Ag8CuNi in Cmmm by PBEsol -> D_calc 10.57 g/cm3, ⟨dNN⟩ 2.718 angstrom, average nearest-neighbor distance around Cu (CN = 12) 2.708 angstrom, average nearest-neighbor distance around Ni (CN = 12) 2.708 angstrom
ordered In0.25Al0.75As0.75P0.25 in Pm by PBEsol (remark: without LO-TO splitting) -> highest-frequency Γ mode without LO–TO splitting 402 cm^-1
Pt7Ni2 in P-31m, at 2.5 GPa by HSEsol -> N(E) within ~0.2 eV of EF 0.496 states/eV per atom, spin polarization around the Fermi energy -4.79 %, largest local magnetic moment (spin contribution) 1.440 μ_B
beryllium oxide in P4_2/mnm, +4.5% [100] uniaxial strain by r2SCAN -> strain energy Es 12.77 meV atom⁻¹, σ (uniaxial, tension positive) 12.96 GPa
ZrPbO4 in I-4m2 by PET-OMat-S+D3(BJ) (machine-learned potential) -> C44 6.79 GPa, Poisson's ratio νH in the Hill approximation 0.428
CdZn2S3 in I-4m2 by PET-OMAD-S (machine-learned potential) -> G_VRH 26.94 GPa, isotropic Young's modulus in the Voigt–Reuss–Hill (VRH) scheme 71.60 GPa, C11 112.9 GPa, C12 35.34 GPa, C13 59.27 GPa, C33 94.55 GPa
wurtzite cadmium selenide in P6_3mc, at a pressure of 2 GPa by PBEsol -> G_VRH 13.16 GPa, isotropic Young's modulus in the Voigt–Reuss–Hill (VRH) scheme 36.86 GPa, C11 79.43 GPa, C12 55.29 GPa, C13 47.96 GPa [lab value: CdSe (P63mc): C13 39.3 GPa (at room temperature, on a single crystal); CdSe (P63mc) at ambient pressure: shear modulus 15.29 GPa (polycrystal, 295 K, from pulse-echo speeds of sound), Young's modulus 41 GPa (polycrystal, 298 K); CdSe (hexagonal, point group 6mm, P63mc) at ambient pressure: C12 45.2 GPa (single crystal); CdSe (wurtzite, P63mc) at ambient pressure: C11 74.9 GPa (single crystal, 298 K, adiabatic)]
Sc4Zr2Cr2ON in I4/mmm by PBEsol -> N(E) within ~0.2 eV of EF 0.907 states/eV per atom, spin polarization around the Fermi energy 1.12 %, largest local magnetic moment (spin contribution) 3.228 μ_B
Cu2CdSiS2Se2 in Fmm2, at a pressure of 2 GPa by evGW0@r²SCAN -> calculated band-gap energy 1.54 eV
ordered Rb0.75K0.25I in Cmmm, under biaxial strain of -2% in the (001) plane by PBEsol (remark: without LO-TO splitting) -> highest-frequency Γ mode without LO–TO splitting 110 cm^-1
KGeSb in P63mc by PET-OMAD-S (machine-learned potential) -> C44 15.87 GPa, Poisson's ratio νH in the Hill approximation 0.257, speed of sound (longitudinal, polycrystalline) 3.393 km s⁻¹, aggregate shear-wave velocity VS 1.939 km s⁻¹, elastic-constant Debye temperature TD 203.6 K
ordered Sn0.5Ge0.5Se2 in C2/m by rVV10 (remark: without LO-TO splitting) -> highest-frequency Γ mode without LO–TO splitting 232 cm^-1
ordered Sc0.25In0.5Al0.25N in R-3m, at a pressure of 2 GPa by PBEsol -> calculated band-gap energy 1.71 eV
Sn2Ge3SSe4 in R3m by PBEsol (remark: without LO-TO splitting) -> highest-frequency Γ mode without LO–TO splitting 222 cm^-1
tetragonal WO3 in P4/ncc, +2% biaxial strain in the (001) plane by r2SCAN (remark: doubtful) -> minimum first-shell distance around O 1.742 angstrom
ordered SnS0.25Se0.5Te0.25 in R3m by r2SCAN -> cell volume per atom 28.3 Å³/atom
EuNiZnAl2 in I4mm by HISS -> calculated band-gap energy 0.00 eV
VMoSi3Ge in Cm by HSE06 -> N(E) within ~0.2 eV of EF 0.282 states/eV per atom
In4N3P in P3m1 by HSE06 -> wavenumber of the lowest-lying optical phonon at the Brillouin zone centre (negative if imaginary) 46.70 cm^-1
hexagonal Mn3Ge, under biaxial strain of +2.4% in the (0001) plane by HISS -> calculated band-gap energy 0.00 eV [lab value: unstrained Mn3Ge (phase not stated): band gap 0 eV (a metal, no gap)]
3R-YCuO2, under biaxial strain of +2.4% in the (0001) plane by PET-OMAD-S+D3(BJ) (machine-learned potential) -> average lattice thermal conductivity at room temperature 16.08 W/m·K, in-plane (⊥ c) lattice thermal conductivity at room temperature 14.82 W/m·K, c-axis κ_lat at room temperature 18.60 W/m·K, average lattice thermal conductivity of the isotopically pure crystal at room temperature 16.22 W/m·K
ordered SnPtS3.5Te0.5 in Cm, strained +1.8% in shear between [001] and [010] by HSE06 -> ⟨dNN⟩ 2.433 angstrom, minimum first-shell distance around Pt 2.364 angstrom, distance from platinum to the furthest atom in its first coordination sphere 2.636 angstrom
AgRbK2OI2 in I4mm by r2SCAN (remark: without LO-TO splitting) -> highest-frequency Γ mode without LO–TO splitting 481 cm^-1
Nb3Ru in Fm-3m, at 10 GPa by r2SCAN -> lattice constant a 6.341 angstrom, D_calc 9.893 g/cm3, ⟨dNN⟩ 2.746 angstrom, minimum first-shell distance around Nb 2.746 angstrom, distance from niobium to the furthest atom in its first coordination sphere 2.746 angstrom, volumetric strain -4.154 %